DFT results

FeTeSe (Pmn21); r²SCAN50; calculated band gap 3.7 eV
RhPt$_3$ (#187), on the lattice of Pt3Au; LDA; calculated band gap 0.0 eV
AlB2-type HfB$_2$ (#191), +2.25% biaxial strain in the (10-10) plane; r²SCAN+D3(BJ)+SOC; calculated band gap 0.0 eV [expt.: unstrained HfB2 (P6/mmm): band gap = 0 eV (a metal, no gap)]
GaYSc$_6$O$_{12}$ (#148); DD-RSH-CAM; calculated band gap 7.5 eV
CoIr (#70); HSE06; calculated band gap 0.0 eV
VCsOBrCl$_3$ (#1), +2% biaxial strain in the (100) plane, other dimensions held; N12-SX; calculated band gap 2.2 eV
PbZnTi$_2$ (#123), on the lattice of Ti2ZnGa; r2SCAN; calculated band gap 0.0 eV
PtSrO$_3$ (#74), +2% biaxial strain in the (100) plane; HISS; calculated band gap 2.2 eV
ordered In$_{0.5}$Ga$_{0.5}$Sb (#26); r²SCAN+D3(BJ) (remark: doubtful: the gap is so narrow that the bands may be crossed or inverted); calculated band gap 0.1 eV [expt.: In0.5Ga0.5Sb (alloy, F-43m): band gap = 0.43 eV]
MgH$_4$O$_2$Br$_2$ (#12); HSE06; calculated band gap 5.9 eV
Ir$_2$ZrSc (#65); mBEEF; calculated band gap 0.0 eV
ZnYSr (#139); BEEF-vdW; calculated band gap 0.0 eV
In$_7$PAs$_6$ (#160); r2SCAN; calculated band gap 0.2 eV
Ag$_4$PtNb (#216), on the lattice of NbPtCu4; r²SCAN-L; calculated band gap 0.0 eV
B$_4$P$_3$N (#44); evGW@r²SCAN; calculated band gap 1.1 eV
AuKRbAs (#11); DD-PBE0; calculated band gap 1.8 eV
Ni$_4$PdMo (#216); HSE12; calculated band gap 0.0 eV
CsC2 (I4/mmm); HSE06; calculated band gap 0.0 eV
Zn6S2Te3Se (P1); GW (G₀W₀@r²SCAN); calculated band gap 2.4 eV
Mn$_6$N (#162), +1.6% biaxial strain in the (0001) plane, other dimensions held; HSE06; calculated band gap 0.0 eV
γ′-Ni$_4$N, -2.4% biaxial strain in the (001) plane; PBEsol+DMFT; calculated band gap 0.0 eV
HfSeTe (#156); HSE03; calculated band gap 0.2 eV
TlRb$_2$CsCl$_4$ (#10); AK13; calculated band gap 6.2 eV
NiZrF6 (Fm-3m), +1.5% biaxial strain in the (001) plane, other dimensions held; PBE0-1/3; calculated band gap 8.9 eV
Ga$_2$Ru$_3$Ta (#123); HSE06; calculated band gap 0.0 eV
InB$_4$N$_5$ (#119); r2SCAN; calculated band gap 1.9 eV
AlIn$_2$ScN$_4$ (#38), at 5 GPa; HSE06; calculated band gap 2.5 eV
W$_2$ZrS$_5$Se (#8), +1.5% biaxial strain in the (001) plane; rVV10; calculated band gap 0.0 eV
Cs2Zn2AsP (C2/m); DD-r²SCANH+SOC; calculated band gap 1.3 eV
AgF$_2$ (#14); HSE06; calculated band gap 0.0 eV [expt.: AgF2 (alpha-AgF2, Pbca): band gap = 2.2 eV (ceramic, spectroscopic ellipsometry)]
Al$_4$NiCo (#123); LDA; calculated band gap 0.0 eV
LaSrAsS (#160); M06-SX; calculated band gap 1.4 eV